DFT-PBEsol predicts that substitutional Re on the Mn site (Re_Mn) in quadruple perovskite CaCu3Mn4O12 (1 out of 8) (remark: doubtful: the moment doesn't fit the electron count, so bands are partly filled on this k-mesh) has a density of states within about 0.4 eV of the Fermi level of 0.284 states/eV per atom, a spin polarisation near the Fermi level of 22.22 %, a net spin moment of the cell of 16.77 μB and a largest spin moment on one atom of 2.357 μB.

DFT-HSE06 gives δ′-NbN (P63/mmc) a volume of 10 Å³/atom. As measured, it has a volume of 10.55 Å³/atom (diffraction).

DFT-PBEsol predicts that a thin (010)-oriented layer of VRh5 (~11 Å thick) has a work function of 4.8 eV.

DFT-HSE06 gives LiYMo3O8 (P3m1, #156) a theoretical widest gap near the Fermi level of 2.533 eV and a theoretical gap between filled and empty levels of 2.533 eV.